Task: estimate the r2SCAN+rVV10 result for an atomically thin sheet of InGaSeTe (R3m) (1 layer).
Answer: me* 0.17 m_e

Task: estimate the revPBE result for the hexagonal lanthanum sesquioxide(0001) surface (18.6 Å film).
Answer: calculated minimum direct band gap 3.958 eV
In the lab, La2O3 (C-form, Ia-3) shows an optical gap of 5.6 eV (film, onset of strong absorption, UV absorption edge).

Task: estimate the PBEsol result for manganese bismuthide (MnBi) (P6₃/mmc).
Answer: net magnetization 1.7 μ_B/atom
As measured, it has a net moment of 2.05 μB/atom (at 5 K, by magnetometry, on a single crystal).

Task: estimate the r2SCAN result for a neutral vacant F site (site 3 of 4) in Mg₃CdF₈ (P2/m) (24-atom cell, from the pure elements) (remark: doubtful).
Answer: defect formation energy 5.4 eV

Q: What does PBE give for NiAg (Pm-3m)?
A: The net magnetization is 0.1 μ_B/atom.

Q: What does PBE give for germanium-I?
A: The Hill-averaged shear modulus GH is 43.29 GPa, the polycrystalline Young's modulus (Hill) is 104.3 GPa, the elastic stiffness coefficient c11 is 102.8 GPa, the elastic stiffness coefficient c12 is 36.75 GPa, the elastic stiffness coefficient c44 is 51.88 GPa and the Poisson's ratio νH in the Hill approximation is 0.204.
Experiment gives Ge (Fd-3m) a shear modulus of 55.3 GPa, a Young's modulus of 133 GPa (polycrystal, 298 K), a C11 of 129.2 GPa (diamond, single crystal), a C12 of 48.8 GPa (diamond structure, elastic wave velocity), a C44 of 67.1 GPa (single crystal, 298 K) and a Poisson's ratio of 0.28.

Task: estimate the PBE result for the LaNO₄(110) surface (I4₁/amd) (5.0 Å film).
Answer: ionization potential 6.1 eV

Task: estimate the LDA result for an atomically thin sheet of 3R-tungsten(IV) sulfide (4 layers) (remark: doubtful).
Answer: CBM depth below vacuum 4.2 eV

Q: What does PBE give for Y₂Sc₂AlN₅ (Cm) (remark: doubtful)?
A: The static relative permittivity is 53.

Q: What does rSCAN give for Sr₄TeSe₃ (Pm-3m) (remark: doubtful: it includes the strain energy of another functional's geometry)?
A: The formation energy is -2.2 eV atom⁻¹.

Task: estimate the PBE0@PBE result for the CuPt-ordered Ga₂PAs(11-20) surface (5.9 Å film).
Answer: calculated electronic band gap 1.5 eV
When bulk GaP0.5As0.5 (alloy, F-43m) is measured, the band gap is 2.05 eV.

Task: estimate the PBE result for an atomically thin sheet of TiSn₂Se₆ (C2/m) (2 layers).
Answer: density of electronic states g(E) within roughly 0.2 eV on either side of the Fermi level 0.254 states/eV per atom

Task: estimate the PBE result for the MgZn₅O₆(10-10) surface (P31m) (4.9 Å film).
Answer: calculated minimum direct band gap 1.883 eV

Q: What does PBE give for Hf2Ag (I4/mmm)?
A: The density of electronic states g(E) within roughly 0.2 eV on either side of the Fermi level is 0.415 states/eV per atom and the Fermi velocity averaged over the Fermi surface is 4.652 10⁵ m/s.

Task: estimate the PBEsol result for Na₂MgSeS (I2₁2₁2₁).
Answer: speed of sound (shear waves, polycrystal) 2.215 km s⁻¹ and Debye temperature derived from elastic moduli 248.7 K

Q: What does PBEsol give for the Mo₃TlTe₃(0001) surface (P6₃/m) (6.8 Å film)?
A: The calculated electronic band gap is 0.0 eV.

Task: estimate the PBE result for the GaAl₂P₃(11-20) surface (P3m1) (7.7 Å film) (remark: doubtful: it includes the strain energy of another functional's geometry).
Answer: E_surf 0.8 J/m²

Q: What does LDA give for neutral interstitial B in ScZr₂C₃ (I4/mmm) (30-atom cell, from the pure elements)?
A: The defect formation energy is -0.1 eV.

Task: estimate the PBEsol result for calcium titanium trioxide (CaTiO₃) (R-3).
Answer: formation energy -3.2 eV atom⁻¹
Experiment gives CaTiO3 (perovskite, Pnma) a formation enthalpy of -397 kcal/mol (298 K).

Q: What does SevenNet-l3i5 (machine-learned potential) give for lead zirconate titanate 50/50 (Pb₂ZrTiO₆) (P4mm)?
A: The mean atomic volume is 14 Å^3/atom.

Task: estimate the vdW-DF-cx result for the (100) surface of ZrGa3 (I4/mmm) (7.7 Å film) (remark: doubtful: it includes the strain energy of another functional's geometry).
Answer: E_surf 1.8 J/m²

Task: estimate the PBE result for Hf₂TiN₂ (P2/m).
Answer: density of electronic states g(E) within roughly 0.4 eV on either side of the Fermi level 0.419 states/eV per atom

Task: estimate the LDA result for the HfZr₂N₃(001) surface (I4/mmm) (13.7 Å film) (remark: doubtful: it includes the strain energy of another functional's geometry).
Answer: E_surf 1.9 J/m²

Task: estimate the LDA result for YCuCoP₂ (I-4m2).
Answer: density of electronic states g(E) within roughly 0.2 eV on either side of the Fermi level 0.351 states/eV per atom

Task: estimate the r2SCAN result for Hf₂Ge (I4/mcm).
Answer: density of electronic states g(E) within roughly 0.4 eV on either side of the Fermi level 0.362 states/eV per atom

Task: estimate the PBEsol result for PdNi (R-3m).
Answer: net magnetization 0.5 μ_B/atom

Task: estimate the HSE06@PBE result for Li₂HOI (Pnma).
Answer: calculated electronic band gap 5.4 eV

Q: What does r2SCAN give for the YPdGe(110) surface (F-43m) (11.4 Å film)?
A: The electron work function is 3.5 eV.

Q: What does LDA give for Zn₅Se₄Te (R3m)?
A: The calculated largest eigenvalue gap in the neighborhood of the Fermi level is 0.425 eV and the calculated E_LUMO − E_HOMO is 0.425 eV.

Q: What does PBE give for the TiNbSi₄(110) surface (F222) (4.1 Å film)?
A: The density of electronic states g(E) within roughly 0.2 eV on either side of the Fermi level is 0.765 states/eV per atom.

Q: What does PET-MAD-S 1.6 (machine-learned potential) give for SnGe₄Si (P3m1)?
A: The Hill-averaged shear modulus GH is 33.80 GPa, the polycrystalline Young's modulus (Hill) is 85.60 GPa, the elastic stiffness coefficient c11 is 108.7 GPa, the elastic stiffness coefficient c12 is 39.07 GPa, the elastic stiffness coefficient c13 is 32.51 GPa and the elastic stiffness coefficient c33 is 123.9 GPa.

Task: estimate the PET-MAD-S 1.6 (machine-learned potential) result for a B dopant on a C site in Hf₄CN₃ (Pm-3m) (1 in 4).
Answer: substitution energy 0.8 eV